Calculations on In2Se3 (No. 186) with optB86b-vdW yield a V/N of 25.6 Å3/atom. Experiment gives In2Se3 (R-3m) a volume of 27.85 Å³/atom (diffraction).
With r2SCAN+rVV10, for the best-conducting or the mean polarisation, we obtain for ZnB4N4 (No. 187) an interband onset energy (interband ε₂ = 1, best-conducting or average polarisation) of 2.37 eV and an energy ħω_pl of the lowest plasma resonance (highest-conductivity or mean polarisation) of 1.47 eV.
With perturbation theory (r2SCAN+U), we obtain for Hg2WO4 (No. 15) (temperature: 600, bands: hse06, carriers: holes, doping: 19) an ε_inf specified in the AMSET settings of 5.6.
With r2SCAN meta-GGA, we obtain for TaON (No. 61) a calculated electronic band gap of 2.65 eV. In the lab, TaON (P21/c) shows a band gap of 2.5 eV.